formula & symmetry & case & theory & remark & result & measured \\
\hline
monoclinic Sn3Te4 & C2/m & - & vdW-DF2 & doubtful: it relaxed to a cell whose proportions differ from the given one's by over 8% & density of states within about 0.2 eV of the Fermi energy 0.428 states/eV per atom & - \\
orthorhombic Sr3SnF2 & Cmcm & under an applied pressure of 1 GPa & DFT (PBEsol) & - & V/N 26.3 A^3/atom & - \\
orthorhombic sulfuryl chloride & Fdd2 & under an applied pressure of 1 GPa & HSE06+D3 & - & calculated band-gap energy 5.89 eV & - \\
Cs2Na3Br5 & C2/m & - & RS-DDH & - & calculated band-gap energy 6.76 eV & - \\
TaNbO5 & Pm & +0.8% biaxial strain in the (001) plane & DFT-LDA & - & energy relative to the unstrained structure 2.531 meV/atom; average in-plane normal stress (+ tensile, − compressive) 3.795 GPa & - \\
monoclinic RuAg3Cu4 & P2/m & - & hybrid DFT (HSE06) & - & density of states within about 0.2 eV of the Fermi energy 0.333 states/eV per atom & - \\
Ni3Cu2Co2 & C2/m & - & WC & - & density of states within about 0.2 eV of the Fermi energy 1.030 states/eV per atom; spin polarization near EF -65.70 %; maximum local spin moment 1.627 μB & - \\
trigonal Rb2AgCrI6 & P-3m1 & opposite spins on successive (10-10) layers & DFT (PBEsol) & - & V/N 37.8 A^3/atom & - \\
monoclinic Mn4As3 & C2/m & - & DFT (PBEsol) & not the ground state & a-axis lattice constant 12.31 Å; lattice parameter b 3.491 Å; lattice parameter c 9.248 Å; theoretical density 7.691 g/cm3; average distance from each atom to its closest neighbor 2.420 Å; lattice parameter β (conventional cell) 105.0 deg & - \\
HfTi2Cr2N5 & R3m & R3m order with 20% unlike pairs & hybrid DFT (HSE06) & - & net magnetic moment μ 0.53 μB per atom & - \\
C30H15IN9 & P1 & at 3 GPa & MACE-MPA-0+D3(BJ) (machine-learned potential) & - & V/N 10.7 A^3/atom & C30H15IN9 (P1) at ambient pressure: volume = 12.37 Å³/atom (298 K, diffraction) \\
monoclinic Ca2LaLuCu2Se6 & Pm & - & DFT (PBEsol) & - & effective mass of electrons 0.48 m₀ & - \\
InGa5B2P8 & R3m & +1.6% uniaxial strain along [0001] & hybrid DFT (HSE06) & - & calculated band-gap energy 0.83 eV & - \\
tetragonal RhNi3Cu4 & I4/mmm & under an applied pressure of 5 GPa & PBEsol+DMFT & - & largest long-lived d-shell local moment in the paramagnetic state 0.364 μB; maximum equal-time d-shell moment 1.136 μB; QP mass enhancement 1.855 & - \\
trigonal La3Y2LuO9 & P3m1 & - & hybrid DFT (HSE06) & - & calculated lowest direct bandgap 5.132 eV & - \\
orthorhombic VFeCoRh & Pmmm & - & DFT (PBEsol) & - & V/N 11.6 A^3/atom & - \\
cubic BaSnHf2O6 & Fm-3m & - & DFT (r2SCAN) & - & V/N 14.3 A^3/atom & - \\
tetragonal YCuZnIn2 & I4mm & - & DFT (r2SCAN) & - & formation energy -0.37 eV/atom & - \\
cubic TiCo2Ge & Pm-3m & - & DFT (r2SCAN) & - & density of states within about 0.4 eV of the Fermi energy 0.358 states/eV per atom; spin polarization near EF 79.66 %; maximum local spin moment 1.199 μB; ΔE vs. Fm-3m order 190.5 meV/atom & - \\
orthorhombic Zr3Nb2Pt & Cmmm & - & DFT (PBEsol) & - & V/N 18.8 A^3/atom & - \\
ThBi & P63/mmc & - & r2SCAN+SOC & - & formation energy -0.67 eV/atom & - \\
monoclinic C2H6N4Se2 & P21/c & biaxial ε∥ = +1%, (001) plane & DD-RSH-CAM & - & calculated band-gap energy 3.02 eV & - \\
Cs4CdZnSi2 & C2/m & - & PBEsol+D3(BJ) & doubtful: it includes the strain energy of another functional's geometry & formation energy -0.05 eV/atom & - \\
monoclinic ordered Cu2Zn0.5Hg0.5SnSe3Te & Cm & - & DFT (r2SCAN) & - & a-axis lattice constant 11.68 Å; lattice parameter b 8.291 Å; lattice parameter c 8.346 Å; theoretical density 6.107 g/cm3; average distance from each atom to its closest neighbor 2.478 Å; lattice parameter β (conventional cell) 90.33 deg & - \\
orthorhombic ordered ZnSe0.25S0.25Te0.5 & Fmm2 & - & Stillinger-Weber (force field) & - & ΔE vs. I-4 order 10.61 meV/atom & - \\
orthorhombic ordered Mg6AgAl0.5Ga0.5 & Cmmm & biaxial ε∥ = +1%, (001) plane & DFT (PBEsol) & - & density of states within about 0.4 eV of the Fermi energy 0.383 states/eV per atom; energy relative to the unstrained structure 0.409 meV/atom; average in-plane normal stress (+ tensile, − compressive) 0.274 GPa & - \\
triclinic C8H9NOS & P-1 & under an applied pressure of 1.5 GPa & HSE06+D3 & - & V/N 9.0 A^3/atom & C8H9NOS (P-1) at ambient pressure: volume = 10.35 Å³/atom (223 K, diffraction) \\
hexagonal Ba4Rh2AuZn & P-6m2 & - & r2SCAN+rVV10 & - & density of states within about 0.2 eV of the Fermi energy 0.774 states/eV per atom & - \\
monoclinic Ba3SrAu2O & C2/m & uniaxial strain ε = +1% along [010] & optB86b-vdW & - & density of states within about 0.2 eV of the Fermi energy 0.759 states/eV per atom & - \\
rhombohedral Hf2Si6C7Ge & R3m & - & PET-OMAD-S (machine-learned potential) & without LO-TO splitting & highest-frequency Γ mode without LO–TO splitting 890 1/cm & - \\
ZnIn2Se4 & R3m & - & DFT-LDA & doubtful: it includes the strain energy of another functional's geometry & formation energy -0.48 eV/atom & - \\
SrHOF & P63mc & +4.5% shear strain between [1-100] and [11-20] & DFT-LDA & doubtful & hole eff. mass (directional harmonic avg.) 4.145 m₀ & - \\